## NbTi$_{3}$Sb$_{2}$P$_{2}$ (space group P3m1, trigonal)
WC results
density of states within about 0.2 eV of the Fermi level: 0.431 states/eV per atom

## WC-type tantalum monocarbide, shear strain of +1.12% between the [11$\bar{2}$0] and [1$\bar{1}$00] directions
r2SCAN results
remark: without LO-TO splitting
top optical phonon: 503 cm⁻¹

## wurtzite zinc(II) selenide
PBEsol+D3(BJ) results
volume: 21.7 Å³ per atom
observed: volume 22.39 Å³/atom (diffraction)

## Ti$_{4}$MoWAl$_{6}$ (space group C2/m, monoclinic)
PBEsol results
energy of formation: -0.33 eV per atom

## In$_{5}$GaAs$_{2}$P$_{2}$Sb$_{2}$ (space group C2, monoclinic)
HISS results
calculated band gap: 0.89 eV

## Ti$_{3}$TaSi$_{2}$ (space group Cmmm, orthorhombic)
SCAN results
remark: doubtful: it includes the strain energy of another functional's geometry
energy of formation: -0.53 eV per atom

## LiBiCl$_{6}$ (space group P312, trigonal)
PET-MAD-S 1.6 (machine-learned potential) results
volume: 25.3 Å³ per atom

## MgZn$_{2}$O$_{3}$ (space group I4/mmm, tetragonal), under biaxial strain of +0.75% in the (001) plane
rigid-ion Morse (force field) results
volume: 9.3 Å³ per atom

## HfZr$_{2}$S$_{6}$ (space group P$\bar{3}$1m, trigonal)
r2SCAN+D3(BJ) results
calculated band gap: 1.22 eV

## LuScTa$_{2}$O$_{8}$ (space group I$\bar{4}$m2, tetragonal)
HSE06 results
lowest optical phonon at the zone centre (negative if imaginary): -38.23 cm⁻¹

## Ba$_{4}$BiAs$_{3}$O$_{10}$ (space group P1, triclinic)
SevenNet-0+D3(BJ) (machine-learned potential) results
energy of formation: -2.14 eV per atom

## AsNO (space group I2$_{1}$2$_{1}$2$_{1}$, orthorhombic)
PET-OMat-S (machine-learned potential) results
volume: 15.6 Å³ per atom

## AgCuTlInS$_{4}$ (space group I$\bar{4}$, tetragonal)
PBEsol results
volume: 22.7 Å³ per atom

## CoRu$_{3}$Pd$_{4}$Si$_{4}$ (space group I$\bar{4}$2m, tetragonal)
PBEsol results
volume: 13.8 Å³ per atom

## SrAgBi (space group P6$_{3}$/mmc, hexagonal)
LDA results
lowest optical phonon at the zone centre (negative if imaginary): -36.53 cm⁻¹

## V$_{2}$MoWO$_{10}$ (space group P$\bar{4}$, tetragonal)
LDA results
remark: not the ground state
largest spin moment on one atom: 0.730 μB

## AgHg2InS4 (space group I-42m)
r2SCANh results
calculated band gap: 0.84 eV

## NaGaSe2 (space group R-3m)
vdW-DF-C09 results
calculated smallest direct gap: 0.935 eV

## magnesium acetylide (MgC$_{2}$) (space group P4$_{2}$/mnm, tetragonal), under biaxial strain of +0.8% in the (110) plane
PBEsol results
lowest optical phonon at the zone centre (negative if imaginary): -114.2 cm⁻¹
mean electronic relative permittivity: 4.271
long-wavelength refractive index (mean over directions): 2.067

## LiBiTe$_{2}$ (space group R$\bar{3}$m, rhombohedral)
LDA results
volume: 28.0 Å³ per atom

## BaCa$_{2}$O$_{3}$ (space group Immm, orthorhombic)
MACE-MPA-0 (machine-learned potential) results
remark: without LO-TO splitting
top optical phonon: 377 cm⁻¹

## MgHfAg$_{4}$ (space group Cmmm, orthorhombic), 1.5 GPa
PBEsol results
density of states within about 0.2 eV of the Fermi level: 0.400 states/eV per atom

## Al$_{4}$NP$_{3}$ (space group Amm2, orthorhombic)
PET-MAD-S 1.6 (machine-learned potential) results
elastic Debye temperature: 599.3 K

## Ru$_{2}$CuAl$_{3}$ (space group Amm2, orthorhombic)
LDA results
density of states within about 0.2 eV of the Fermi level: 0.437 states/eV per atom

## Hf$_{2}$ZrAu$_{3}$Ag$_{3}$Zn$_{3}$ (space group Imm2, orthorhombic)
PET-OMat-S (machine-learned potential) results
energy of formation: -0.29 eV per atom

## Cd$_{2}$Hg$_{2}$SeS$_{2}$Te (space group Pm, monoclinic)
Stillinger-Weber (force field) results
volume: 27.7 Å³ per atom

## MgBeSe$_{2}$ (space group P$\bar{4}$m2, tetragonal)
LDA results
elastic Debye temperature: 319.5 K

## K$_{2}$CdPbO$_{4}$ (space group I$\bar{4}$2m, tetragonal)
PBEsol results
volume: 19.4 Å³ per atom

## In$_{2}$Ga$_{2}$AlN$_{5}$ (space group R3m, rhombohedral)
rev-vdW-DF2 results
volume: 13.0 Å³ per atom

## KInO$_{2}$ (space group P$\bar{3}$m1, trigonal)
PBEsol results
shear modulus (Hill average): 44.25 GPa
Young's modulus (Hill average): 114.4 GPa
elastic constant C11: 187.6 GPa
elastic constant C12: 68.50 GPa
elastic constant C13: 27.90 GPa

## antifluorite lithium telluride (space group Fm$\bar{3}$m, cubic), under biaxial strain of -1% in the (001) plane
PBEsol results
lowest optical phonon at the zone centre (negative if imaginary): 264.4 cm⁻¹
mean electronic relative permittivity: 5.089
long-wavelength refractive index (mean over directions): 2.256
birefringence (extraordinary less ordinary index): 0.008

## MgY$_{2}$SiO$_{6}$ (space group R$\bar{3}$, rhombohedral)
PBE0 results
elastic constant C44: 64.10 GPa
Poisson's ratio (Hill average): 0.303
longitudinal speed of sound in a polycrystal: 7.327 km/s
transverse speed of sound in a polycrystal: 3.894 km/s
elastic Debye temperature: 597.0 K